Simulation summary

Compound	Space group	Theory	Remark	Result	measured
Se$_8$Ta$_3$W	Cmmm	r2SCAN meta-GGA	-	density 8.206 g/cm³; mean distance to the nearest neighbour 2.520 Å; lattice constant a 8.876 Å; lattice constant b 8.902 Å; lattice constant c 6.959 Å; mean distance from the Se site to its 3 nearest neighbours 2.558 Å	W0.25Ta0.75Se2 (alloy, CdCl2 type, R-3m): density 8.79 g/cm³ (powder, X-ray density)
LiPtSi	F-43m	r2SCAN meta-GGA	-	density 8.301 g/cm³; mean distance to the nearest neighbour 2.463 Å; lattice constant a 5.689 Å; mean distance from the Li site to its 4 nearest neighbours 2.463 Å	-
Bi$_2$I$_2$SbTa	P-6m2	PBE+D3(BJ)	-	density 9.490 g/cm³; mean distance to the nearest neighbour 3.074 Å; lattice constant a 3.601 Å; lattice constant c 15.19 Å; mean distance from the I site to its 3 nearest neighbours 3.161 Å	-
strontium nickel molybdate	I4/m	DFT (PBE)	not the ground state	density 5.705 g/cm³; mean distance to the nearest neighbour 2.078 Å; lattice constant a 5.571 Å; lattice constant c 7.986 Å; mean distance from the Mo site to its 6 nearest neighbours 1.930 Å	a = 5.54, c = 7.89 Å
In2PI	P-6m2	rev-vdW-DF2	-	density 4.352 g/cm³; mean distance to the nearest neighbour 2.822 Å; lattice constant a 4.207 Å; lattice constant c 19.29 Å; mean distance from the I site to its 3 nearest neighbours 3.142 Å	-
Nb$_3$Si$_4$Zr	Pm	DFT (PBEsol)	-	density 6.403 g/cm³; mean distance to the nearest neighbour 2.518 Å; lattice constant a 5.083 Å; lattice constant b 3.737 Å; lattice constant c 6.585 Å; β of the conventional cell 90.71 °	-
Na2InCl3	P-3m1	DFT (PBEsol)	-	density 3.019 g/cm³; mean distance to the nearest neighbour 2.858 Å; lattice constant a 4.020 Å; lattice constant c 10.50 Å; mean distance from the In site to its 6 nearest neighbours 3.119 Å	-
alpha-CsPbI3	Pm-3m	DFT (PBEsol)	-	density 4.875 g/cm³; mean distance to the nearest neighbour 3.390 Å; lattice constant a 6.262 Å; shortest distance from Pb to another atom 3.131 Å	a = 6.289 Å (cubic perovskite)
AsB$_6$N$_5$	Amm2	PBE+D3(BJ)	-	density 2.884 g/cm³; mean distance to the nearest neighbour 1.491 Å; lattice constant a 6.570 Å; lattice constant b 2.620 Å; lattice constant c 14.04 Å; mean distance from the As site to its 3 nearest neighbours 1.802 Å	-
NRu$_2$	R-3m	r2SCAN meta-GGA	-	density 10.85 g/cm³; mean distance to the nearest neighbour 2.125 Å; lattice constant a 2.749 Å; lattice constant c 15.17 Å; mean distance from the Ru site to its 3 nearest neighbours 2.125 Å	-
ordered ZnS$_{0.5}$Se$_{0.5}$	R3m	DFT (PBEsol)	-	density 4.827 g/cm³; mean distance to the nearest neighbour 2.350 Å; lattice constant a 3.888 Å; lattice constant c 19.07 Å; shortest distance from Zn to another atom 2.317 Å	-
cesium germanium iodide	Pnma	r2SCAN meta-GGA	-	density 4.619 g/cm³; mean distance to the nearest neighbour 3.125 Å; lattice constant a 10.63 Å; lattice constant b 4.517 Å; lattice constant c 17.56 Å; shortest distance from Cs to another atom 3.861 Å	-